HSE03 run on W2MoReS8 [P-6m2] finished: theoretical energy gap = 0.00 eV
PBE+D3(BJ) run on BiS2 [P-3m1] (remark: doubtful: it relaxed to a cell whose proportions differ from the given one's by over 8%) finished: theoretical energy gap = 0.00 eV; vs experiment: BiS2 (C2/m): optical gap = 1.1 eV (at an unstated temperature, by UV-Vis-NIR spectroscopy)
BLYP run on Fe2STe, sheet, +4.8% uniaxial strain in its plane, at right angles to a shortest lattice vector, other dimensions held (remark: doubtful) finished: theoretical energy gap = 0.00 eV
HSE06@PBE run on InS [Pnnm], started as P21/c finished: theoretical energy gap = 2.14 eV; vs experiment: band gap = 2.11 eV (orthorhombic, single crystal, 10 K, optical absorption)
B3LYP run on Pb3HfZr2Se9 [P3m1], at 2 GPa finished: theoretical energy gap = 1.18 eV
GGA-PBE run on 2H-BaMnO3 [P63/mmc], at 1.5 GPa (remark: not the ground state) finished: theoretical energy gap = 0.28 eV
HSE06@PBE run on 4H-SiC [P63mc], -2.4% biaxial strain in the (0001) plane finished: theoretical energy gap = 2.97 eV; vs experiment: unstrained SiC (4H polytype, P63mc): band gap = 3.26 eV
HSE06@PBE run on Pb2OF5 [C2/m] finished: theoretical energy gap = 1.75 eV